First-principles data

At the r²SCAN+U level, MnWO4 in I41md shows a shear modulus of 46 GPa and a Young's modulus E of 123 GPa.
According to r²SCAN+U, VO(OH) in #7 has a shear modulus of 95 GPa and a Young's modulus E of 237 GPa.
According to GGA-PBEsol, Cr2GeC MAX phase in P63/mmc has a shear modulus of 91 GPa and a Young's modulus E of 239 GPa. When it is measured, the shear modulus is 80 GPa (ultrasound) and the Young's modulus is 245 GPa.
According to r²SCAN, Ca3MgFe4Sn12 in #131 has a shear modulus of 28 GPa and a Young's modulus E of 73 GPa.
According to r²SCAN+rVV10, ordered In0.5Al0.5F2 in #127 has a shear modulus of 23 GPa and a Young's modulus E of 62 GPa.
At the r²SCAN level, Fe2Pd3CuAl6 in #164 shows a shear modulus of 67 GPa and a Young's modulus E of 174 GPa.
At the r²SCAN level, ordered In0.5Ga0.5BO3 in #148 shows a shear modulus of 94 GPa and a Young's modulus E of 243 GPa.
According to r²SCAN+U, NiFeHTeO6 in #4 has a shear modulus of 79 GPa and a Young's modulus E of 203 GPa.
According to r²SCAN+rVV10, TeS5 in #5 has a shear modulus of 9 GPa and a Young's modulus E of 23 GPa.
According to r²SCAN, Co2PtGe in #119 has a shear modulus of 53 GPa and a Young's modulus E of 145 GPa.
At the r²SCAN level, ScHf2B2 in #127 shows a shear modulus of 98.1 GPa and a Young's modulus E of 242 GPa.
According to r²SCAN+rVV10, α-NiS has a shear modulus of 53 GPa and a Young's modulus E of 138 GPa.
At the r²SCAN+U level, Cs4BiCu6SbF22 in #1 shows a shear modulus of 15 GPa and a Young's modulus E of 39 GPa.
At the r²SCAN level, Co3Cu5 in #166 shows a shear modulus of 71 GPa and a Young's modulus E of 189 GPa.
At the r²SCAN+U level, MgVO3 in Imma shows a shear modulus of 54 GPa and a Young's modulus E of 140 GPa.
According to r²SCAN, BeCN2 in #185 has a shear modulus of 122 GPa and a Young's modulus E of 305 GPa.
According to r²SCAN, AgInTe2 in P-4m2 has a shear modulus of 14 GPa and a Young's modulus E of 38 GPa.
At the r²SCAN+rVV10 level, CuS2 in #12 shows a shear modulus of 31 GPa and a Young's modulus E of 84 GPa.
At the r²SCAN+rVV10 level, TlAgHgTe2 in #62 shows a shear modulus of 13 GPa and a Young's modulus E of 34 GPa.
At the r²SCAN level, Y3RuO7 in C2221 shows a shear modulus of 83 GPa and a Young's modulus E of 211 GPa.
At the r²SCAN level, BiInO3 in #62 shows a shear modulus of 60 GPa and a Young's modulus E of 159 GPa.
At the r²SCAN level, Mn6InSb in #187 shows a shear modulus of 40 GPa and a Young's modulus E of 100 GPa.
According to r²SCAN+U+rVV10, Ni16O15(OH)2 in P-3m1 has a shear modulus of 94 GPa and a Young's modulus E of 240 GPa.
According to r²SCAN+rVV10, SrGe4 in #164 has a shear modulus of 42 GPa and a Young's modulus E of 102 GPa.